First-principles data

At the PBE level, PdAuSn6Bi2 (space group C2, #5) (in the NiAuSn6Bi2 lattice) shows a computed band gap of 0.0 eV.
According to PBE, Li2NbSbO6 (space group R3, #146) has a formation energy of -2.1 eV/atom.
At the r2SCAN level, Mg2CdZn5O8 (space group Cm, #8) shows a hole mass (harmonic mean over directions) of 0.893 m_e.
According to r2SCAN+D3(BJ)-ATM, MoSeTe (space group R3m, #160) has a hole mass (harmonic mean over directions) of 1.101 m_e, a shear modulus (Hill average) of 29.75 GPa, a Young's modulus (Hill average) of 72.46 GPa, an elastic constant C11 of 153.2 GPa and an elastic constant C12 of 37.50 GPa.
According to r2SCAN, ordered GeS0.5Se1.5 (space group C2, #5) (under uniaxial strain of -1.6% in the [001] direction) has a volume of 27 Å³/atom.
At the PBE level, LiSbZr2O6 (space group P4/mmm, #123) shows a formation energy of -2.3 eV/atom.
At the AM05 level, tetragonal WSi2 (space group I4/mmm) (+2.4% uniaxial strain along [110], other dimensions held) shows a density of states within about 0.2 eV of the Fermi level of 0.086 states/eV per atom.
According to CHGNet 0.3.0 (machine-learned potential), fcc hafnium has a bulk modulus of 112 GPa. Experiment gives Hf (hexagonal, P63/mmc) a bulk modulus of 110 GPa.
At the HSE06@PBE level, CaBeS4 (space group P21/c, #14) shows a computed smallest direct gap of 3.163 eV.
According to LDA, Ta2NbC3 (space group I4/mmm, #139) has a density of states within about 0.2 eV of the Fermi level of 0.283 states/eV per atom.
According to r2SCAN, In3Al3N5P (space group P3m1) (+0.8% biaxial strain in the (0001) plane) has a strain normal to the (0001) plane of -0.605 %.
At the LDA level, MgHf2O5 (space group Cmcm, #63) (remark: doubtful) shows a hole mass (harmonic mean over directions) of 1.003 m_e.
According to PBE, BaAl2HfO6 (space group P4/mmm) has a formation energy of -2.8 eV/atom.
According to PBE, ordered Mg0.5Zn0.5O (space group P3m1, #156) (P3m1 configuration, 33% heteroatomic pairs) has a volume of 12 Å³/atom.
According to HSE06@PBE, lithium chloride (LiCl) (space group P63mc, #186) has a computed smallest direct gap of 7.181 eV. Experiment gives LiCl (Fm-3m) a band gap of 9.4 eV.
According to PBE, 4H-silicon carbide has a mean electronic relative permittivity of 7.034. In experiments on it, the electronic permittivity is 6.56 (4-layer polytype, in the basal plane, long-wavelength limit of Cauchy fit to measured indices).
At the vdW-DF-cx level, CoPd2Ni3 (space group Amm2, #38) ((001) plane strained biaxially by -1.2%) shows a net magnetic moment of 0.7 μB/atom.
According to PBEsol, Sc (space group Fm-3m) has a density of states within about 0.2 eV of the Fermi level of 1.840 states/eV per atom, a mean Fermi velocity of 2.701 10⁵ m/s and an energy relative to the hcp structure of 44.80 meV/atom.
At the LDA level, YScInN3 (space group Imm2) shows a lowest optical phonon at the zone centre (negative if imaginary) of 122.1 cm⁻¹, a mean electronic relative permittivity of 9.450 and a long-wavelength refractive index (mean over directions) of 3.074.
At the PW91 level, rhombohedral bismuth (at 3 GPa) (remark: doubtful) shows a density of states within about 0.2 eV of the Fermi level of 0.060 states/eV per atom, a Drude plasma energy (mean over directions) of 2.236 eV, a Drude plasma energy (in the basal plane) of 2.445 eV, a Drude plasma energy (along c) of 1.747 eV, a resistivity times mean free path, ρλ (mean over directions) of 75.61 10⁻¹⁶ Ω m² and a resistivity times mean free path, ρλ (in the basal plane) of 66.07 10⁻¹⁶ Ω m².
At the PBEsol level, c-boron arsenide (+1.12% [001]/[110] shear strain) shows an energy relative to the unstrained cell of 0.795 meV/atom and a shear stress of 1.665 GPa.
According to r2SCAN, Sr2PdO3 (space group Immm, #71) ((100) plane strained biaxially by -0.75%) has an energy relative to the unstrained cell of 1.855 meV/atom and a mean in-plane stress, positive in tension of -2.416 GPa.
At the PBE level, VP2O7 (space group P21, #4) shows a net magnetic moment of 0.1 μB/atom.
At the PET-MAD-S 1.6 (machine-learned potential) level, Cd2MgZnS2Se2 (space group Fmm2, #42) (under uniaxial strain of -1.6% in the [010] direction) shows a volume of 25 Å³/atom.
At the HSE06@PBE level, open-framework silicon (Si24) (space group Cmcm, #63) shows a computed smallest direct gap of 1.114 eV. As measured, it has a smallest direct gap of 1.51 eV (single crystal, optical absorption).
At the PBEsol level, ordered Sn0.625Si0.375 (space group P1, #1) ((001) plane strained biaxially by -0.8%) shows a density of states within about 0.2 eV of the Fermi level of 0.286 states/eV per atom, an energy relative to the unstrained cell of 0.994 meV/atom and a mean in-plane stress, positive in tension of -0.782 GPa.
According to PET-OMat-S (machine-learned potential), SrAg2As2 (space group P4/nmm, #129) has a bulk modulus of 62 GPa.
According to SevenNet-l3i5 (machine-learned potential), CuInO3 (space group R3m, #160) (uniaxially strained by -2.4% along [0001], zero transverse strain) has an energy relative to the unstrained cell of 5.534 meV/atom and a uniaxial stress, positive in tension of -6.527 GPa.
According to HSE03, rutile cobalt(II) fluoride has a computed band gap of 4.5 eV.
According to PBE, NiAs-type manganese selenide ((0001) plane strained biaxially by +1%) has a largest spin moment on one atom of 3.957 μB, an energy relative to the unstrained cell of 0.941 meV/atom and a mean in-plane stress, positive in tension of 1.073 GPa.
At the GW (G0W0@LDA) level, HfSnO4 (space group P4/mmm) (at 8 GPa) shows a computed band gap of 2.4 eV.
At the LDA (VWN) level, cubic perovskite barium germanate shows a computed band gap of 0.0 eV.